{"formula": "ZnMg₂O₃", "sg": "No. 164", "case": "+1.6% uniaxial strain along [1-100], other dimensions held", "xc": "GGA-PBE", "effective mass of electrons [m0]": 0.29}
{"formula": "Mn17Ag3Sn3Sb3", "sg": "P31m", "xc": "GGA-PBE", "maximum local spin moment [μB]": 3.270}
{"formula": "Nb₂RuN₃", "sg": "No. 164", "xc": "GGA-PBE", "theoretical band-gap energy [eV]": 0.00}
{"formula": "Ca2Y2CSb2", "sg": "P-6m2", "case": "on the lattice of Ca2Y2CAs2", "xc": "GGA-PBEsol", "average nearest-neighbour interatomic distance [Å]": 2.635, "average distance from the Sb site to its 6 nearest neighbors [Å]": 2.969}
{"formula": "CrCs₂S₂", "sg": "No. 72", "xc": "LDA", "remark": "doubtful: it includes the strain energy of another functional's geometry", "formation energy from the elements [eV atom⁻¹]": -0.88}
{"formula": "Hf₂ZrPb₃O₉", "sg": "No. 123", "xc": "SevenNet-l3i5 (machine-learned potential)", "V/N [Å³/atom]": 14.5}
{"formula": "Ba2YTaO6", "sg": "Fm-3m", "xc": "LDA", "remark": "doubtful: it includes the strain energy of another functional's geometry", "formation energy from the elements [eV atom⁻¹]": -3.67}
{"formula": "SnS", "sg": "No. 62", "case": "+2% uniaxial strain along [001], other dimensions held", "xc": "GW (G0W0 from PBE)", "theoretical minimum vertical band gap [eV]": 1.088, "measured": "unstrained SnS (alpha-SnS, orthorhombic Pnma): smallest direct gap = 1.39 eV (single crystal, 27 K, spectroscopic ellipsometry)"}
{"formula": "ordered Sn₀.₁₂₅Ge₀.₆₂₅Si₀.₂₅", "sg": "No. 156", "case": "P3m1 order with 10% unlike pairs", "xc": "GGA-PBEsol", "V/N [Å³/atom]": 23.5}
{"formula": "YPS₄", "sg": "No. 82", "xc": "PET-OMAD-S (machine-learned potential)", "remark": "doubtful: the cell is unstable against strain in DFT", "single-crystal elastic constant C44 [GPa]": 17.51, "Poisson's ratio (Hill)": 0.270, "vL (polycrystal) [km/s]": 4.164, "transverse wave speed cT in a polycrystalline solid [km/s]": 2.339, "ΘD (elastic) [K]": 276.3}
{"formula": "scheelite-type MoCaO₄", "sg": "No. 88", "case": "-1.5% biaxial strain in the (001) plane, other dimensions held", "xc": "PET-MAD-S 1.6 (machine-learned potential)", "E_strained − E_unstrained [meV/atom]": 4.153, "average in-plane stress (tensile positive) [GPa]": -3.565}
{"formula": "Sn₂GaN", "sg": "No. 194", "xc": "GGA-PBE", "formation energy from the elements [eV atom⁻¹]": 0.33}
{"formula": "Co3NiSi8", "sg": "R-3m", "case": "at 20 GPa", "xc": "GGA-PBE", "relative volume variation [%]": -8.844}
{"formula": "hexagonal AlPdY", "case": "-3% biaxial strain in the (11-20) plane", "xc": "GGA-PBEsol", "theoretical band-gap energy [eV]": 0.00}
{"formula": "GaHgS₂Cl", "sg": "No. 10", "xc": "MACE-MPA-0 (machine-learned potential)", "V/N [Å³/atom]": 24.9}
{"formula": "GaAl₂K", "sg": "No. 216", "xc": "PET-MAD-S 1.6 (machine-learned potential)", "V/N [Å³/atom]": 21.8}
{"formula": "TlSbTe₂", "sg": "No. 123", "xc": "GGA-PBEsol", "V/N [Å³/atom]": 28.7, "measured": "TlSbTe2 (R-3m): volume = 32.93 Å³/atom (diffraction)"}
{"formula": "orthorhombic NiSi", "sg": "No. 62", "case": "+1% uniaxial strain along [001]", "xc": "GGA-PBE", "V/N [Å³/atom]": 12.3, "measured": "unstrained NiSi (Pnma): volume = 12.10 Å³/atom (diffraction)"}
{"formula": "NbScSr₂O₆", "sg": "No. 87", "xc": "AM05", "mh* (harmonic average over directions) [m0]": 2.192}
{"formula": "CrZrN₂", "sg": "No. 187", "xc": "GGA-PBEsol", "formation energy from the elements [eV atom⁻¹]": -0.92}
{"formula": "SrFeCO2", "sg": "P4/mmm", "case": "-3% uniaxial strain along [001]", "xc": "GGA-PBEsol", "V/N [Å³/atom]": 11.3}
{"formula": "Pd3AgCu2Sn2", "sg": "Pm", "case": "-0.8% biaxial strain in the (001) plane", "xc": "MACE-MPA-0 (machine-learned potential)", "E_strained − E_unstrained [meV/atom]": 0.804, "average in-plane stress (tensile positive) [GPa]": -0.972}
{"formula": "NbBiSr₂O₆", "sg": "No. 25", "xc": "GGA-PBE", "theoretical minimum vertical band gap [eV]": 2.133}
{"formula": "TiTaNi4", "sg": "F-43m", "xc": "MACE-MPA-0 (machine-learned potential)", "wavenumber of the lowest-lying optical phonon at the Brillouin zone centre (negative if imaginary) [1/cm]": 56.88}